{"formula": "F₂OSSm₂", "sg": "P6₃/m", "xc": "r2SCAN meta-GGA", "volume [Å³/atom]": 16.4}
{"formula": "GaO(OH)", "sg": "R3m", "xc": "r2SCAN+rVV10", "volume [Å³/atom]": 8.7, "observed": "GaO(OH) (Pnma): volume 8.22 Å³/atom (293 K, diffraction)"}
{"formula": "Mg7H12F2", "sg": "Cm", "xc": "r2SCAN meta-GGA", "volume [Å³/atom]": 15.3}
{"formula": "I₂Pd₂Se", "sg": "I4̄m2", "xc": "r2SCAN+rVV10", "volume [Å³/atom]": 28.2}
{"formula": "cesium niobium tungsten oxide (CsNbW₂O₉)", "sg": "Cmm2", "xc": "HSE06 hybrid DFT", "volume [Å³/atom]": 14.5}
{"formula": "ZrTiNi₃Pt₃ intermetallic", "sg": "P6₃/mmc", "xc": "r2SCAN meta-GGA", "volume [Å³/atom]": 14.1}
{"formula": "LiBi₂ intermetallic", "sg": "Fm3̄m", "xc": "r2SCAN+rVV10", "volume [Å³/atom]": 26.9}
{"formula": "PbBi2O4", "sg": "R-3m", "xc": "DFT (PBE)", "volume [Å³/atom]": 20.6}